Simulation summary

Calculations on MnIrCoAl [#129] (+2.4% uniaxial strain along [001]) with rVV10 yield a density of states within about 0.2 eV of the Fermi energy of 0.688 states/eV per atom, a spin polarization around the Fermi energy of 82.26 %, a maximum local spin moment of 3.051 Bohr magnetons, a magnetocrystalline anisotropy per atom (positive favours an easy axis over an easy plane) of 0.300 meV/atom, a magnetocrystalline anisotropy energy per unit volume (positive values favor an easy axis) of 3.641 MJ/m³ and an orbital moment of the most magnetic element of 0.064 Bohr magnetons.
With MN12-SX, we obtain for KScSeTe [R3m] a calculated E_g (direct) of 2.485 eV.
Calculations on Zn4SnS5 [R-3m] with MACE-MPA-0 (machine-learned potential) yield a heat of formation of -0.46 eV atom⁻¹.
Calculations on NaScW₂O₈ [#164] with LDA yield a heat of formation of -2.68 eV atom⁻¹.
Calculations on magnesium gallium selenide (MgGa₂Se₄) [#111] with SCAN yield a calculated band gap of 1.66 eV. In the lab, MgGa2Se4 (defect chalcopyrite-like, tetragonal, I-4) shows a band gap of 2.96 eV (powder, 300 K, UV-Vis-NIR diffuse reflectance).
Calculations on WMoAs2Br2 [P3m1] (-1% biaxial strain in the (0001) plane) with rev-vdW-DF2 yield a calculated E_g (direct) of 0.893 eV.
With r2SCAN, we obtain for LiZrRhGe [#216] a calculated band gap of 1.70 eV.
Calculations on NiAu₂In₃ [#156] with PBEsol+DMFT yield a calculated band gap of 0.00 eV.
With G0W0+BSE, we obtain for Ba₂SrZr₂SnO₉ [#164] a lowest direct exciton binding energy of 0.795 eV, a photon energy of the first optically allowed exciton resonance of 5.251 eV and a n at 589 nm including e–h interaction of 2.073.
Calculations on RhMnNi₂Se₈ [#12] (at 2 GPa) with r2SCAN+rVV10 (remark: not the ground state) yield a volume of 18.5 Å3/atom.
With r2SCAN+D3(BJ), we obtain for Sn2S3Se [P-1] (-2.4% biaxial strain in the (001) plane) a distance from selenium to the furthest atom in its first coordination sphere of 2.696 Å and a relative change in the (001) interplanar spacing of 1.136 %.
With PBEsol, we obtain for Ba4BiO6 [R-3c] a bulk modulus K of 77 GPa.
Calculations on wolframite-type manganese molybdate (-2.25% biaxial strain in the (001) plane, other dimensions held) with LC-ωPBE yield a calculated band gap of 6.04 eV.
Calculations on SiCl₃ [#148] (-1.6% biaxial strain in the (0001) plane) with optB88-vdW yield a volume of 26.6 Å3/atom.
Calculations on Li₂AlGaTe₄ [#7] with HSE06 yield a mean bond length between the Li site and its 4 nearest neighbours of 2.760 Å.
With PBEsol, we obtain for FeNi6Ge [P4/mmm] a volume of 10.8 Å3/atom.